Benchmark for Na4ZrMo4O16 (I41/a)

### Volume
| source | value | notes |
|---|---|---|
| r²SCAN | 14.19 Å³/atom | calculated |
| experiment | 14.21 Å³/atom | diffraction |